Crystal	Space group	System	Method	Remark	Result	experiment
CrBa₃O₅	P4/ncc, tetragonal	-	r²SCAN+U	-	V/N 17.4 Å³/atom	-
WOCl₄	I4, tetragonal	(110)-oriented surface	r²SCAN+rVV10	-	ionization energy 8.04 eV	-
Cu2In6O5Br5	Cmcm	-	DFT-r2SCAN	-	polarised reflectance contrast ΔR at 555 nm 32 points	-
Ni9O14	P-1	-	Boltzmann equation in r²SCAN+U	-	average frequency-normalised phonon broadening at 300 K at the r2SCAN+U level 0.8 %	-
Ge₄Se	Immm, orthorhombic	temperature: 300	DFT-r2SCAN	-	four-phonon (4ph) share of scattering among the phonons responsible for heat transport at 300 K from the Peierls–Boltzmann equation in r2SCAN 14.2 %; Λ at κ_cum/κ_L = 0.5 (r2SCAN phonon BTE, 300 K) 70.3 nm	-
YCoAl5	P4/mmm	-	DFT-r2SCAN	-	V/N 17.0 Å³/atom	-
RaSiO₃	P6₃/mmc, hexagonal	-	DFT-HSE06	-	calculated E_g^dir 6.26 eV	-
Ga3Al5O12	Cm	-	DFT-HSE06	-	V/N 9.7 Å³/atom	-
Ir₃AgO₈	C2/m, monoclinic	-	DFT-r2SCAN	-	formation energy from the elements -0.73 eV per atom	-
V₃ScB₈	P6/mmm, hexagonal	(101̄3)-oriented surface	DFT-r2SCAN	-	surface formation energy 2.98 J/m^2	-
TaAu₂CuTe₄	P4̄2m, tetragonal	temperature: 300	Boltzmann equation in r²SCAN	-	r2SCAN BTE lattice thermal conductivity at 300 K, averaged over x, y and z 2.22 W/mK; 300 K lattice thermal conductivity (LTC) in the lowest-κ direction from r2SCAN Boltzmann transport calculations 2.16 W/mK; κ_ph anisotropy ratio (max/min, 300 K, r2SCAN-BTE) 1.08; average relative linewidth ⟨Γ/ω⟩ at 300 K from the r2SCAN phonon Boltzmann equation 2.79 %; off-diagonal fraction κ_OD/κ_L at 300 K (BTE, r2SCAN) 1.59 %	-
Mn₂As	P4/nmm, tetragonal	-	DFT-r2SCAN	the magnetic order is undecided	net magnetic moment μ 0.00 μ_B/atom	-
Al₂AuRbTe₄	C2/c, monoclinic	-	DFT-HSE06	-	calculated bandgap energy 2.51 eV	-
OsSiTe	P2₁/c, monoclinic	(001)-oriented surface	r²SCAN+rVV10	-	surface formation energy 1.47 J/m^2	-
Ga₆MgSiO₁₂	R3̄, rhombohedral	wavelength: 193, thickness: 1200, diameter: 40, bias: 3, gap: HSE06, bands: semilocal	a photodiode's simulation (drift-diffusion, with HSE06's gap and AMSET on r²SCAN's bands)	-	quantum efficiency η at λ = 193 nm 100 %; saturation current density J_sat 3221.1 A/cm²	-
CaY4Ga3	I4/mcm	-	DFT-r2SCAN	-	bulk modulus B 57 GPa	-
GaInAsP	I2₁2₁2₁, orthorhombic	donors: 5, acceptors: 5, bias: 0.3	Kwant, on bands from HSE06 with spin-orbit coupling	-	tunnel current density J_tun at a reverse voltage of 0.3 V 5 log₁₀ of A/cm²; zero-bias tunneling resistance -5 log₁₀ of Ω cm²; peak tunnelling current density under forward bias 3.6 log₁₀ of A/cm²	-
ZnMg₃K₄As₄	P4̄2m, tetragonal	-	DFT-r2SCAN	-	density 3.17 g/cm³; decomposition energy (negative if stable) 10 meV per atom; energy of cohesion 2.57 eV per atom	-
BaRh3Ga2	P6/mmm	-	DFT-r2SCAN	-	G 62 GPa; Young's modulus E 159 GPa	-
BaW6Br3Cl11	P21	-	DFT-r2SCAN	-	net magnetic moment μ 0.00 μ_B/atom	-
BiKTe₂	R3̄m, rhombohedral	temperature: 600, bands: hse06, carriers: holes, doping: 19	perturbation theory (r²SCAN)	-	AMSET input high-frequency relative permittivity 10.2	-
Al₂TlAs₃	Cc, monoclinic	-	DFT-HSE06	-	calculated E_g^dir 1.37 eV	-
ZnCN2	I-4m2	-	DD-r²SCANH with spin-orbit coupling	-	calculated bandgap energy 5.45 eV	ZnCN2 (I-42d): band gap 4.32 eV (indirect gap)
SF₇B	P23, cubic	(100)-oriented surface	r²SCAN+rVV10	-	ionization energy 9.45 eV	-
Cd₂Si₂As₃P	C2, monoclinic	-	r²SCAN, of the electrons alone, at long wavelengths	-	birefringence 0.034; n 3.300	-
BaO₃	Aea2, orthorhombic	-	DFT-r2SCAN	-	formation energy from the elements -1.47 eV per atom	-
MoNO₂F₅	P1, triclinic	-	r²SCANh	-	formation energy from the elements -1.92 eV per atom	-
Ga₂HgS₂	R3̄m, rhombohedral	-	DFT-HSE06	-	calculated E_g^dir 1.71 eV	-
Sc₁₈CO₆N₁₁	Pmm2, orthorhombic	-	DFT-r2SCAN	-	minimum plasma frequency over polarization directions 4.38 eV; ratio of the second-largest to the largest principal plasma energy 0.90; flat-surface solar absorptance 48 %; visible light transmittance of a film 200 nm thick 21 %; negative of the ratio of the real to the imaginary part of the permittivity at 555 nm 0.00; power reflection coefficient at 555 nm 7 %	-
GaBeCdCuTe₄	I4̄, tetragonal	temperature: 300	r²SCAN+rVV10	-	κ_L along the highest-κ direction at 300 K (r2SCAN, BTE) 7.72 W/mK; isotopically pure average lattice thermal conductivity at 300 K (r2SCAN, BTE) 7.52 W/mK; four-phonon (4ph) share of scattering among the phonons responsible for heat transport at 300 K from the Peierls–Boltzmann equation in r2SCAN 16.5 %; Λ at κ_cum/κ_L = 0.5 (r2SCAN phonon BTE, 300 K) 184.6 nm; phononic thermal conductivity κ_ph parallel to the crystallographic a axis at 300 K from the BTE at the r2SCAN level 7.72 W/mK; κ_L along b at 300 K (r2SCAN, phonon BTE) 7.72 W/mK	-
SnCa₂GeTe₄	Pm, monoclinic	nonmagnetic calculation	r²SCAN+rVV10	-	density 5.19 g/cm³; energy of cohesion 3.77 eV per atom	-
Al₃YO₆	C2/c, monoclinic	-	DFT-r2SCAN	-	κ_L along the highest-κ direction at 300 K (r2SCAN, BTE) 9.83 W/mK	-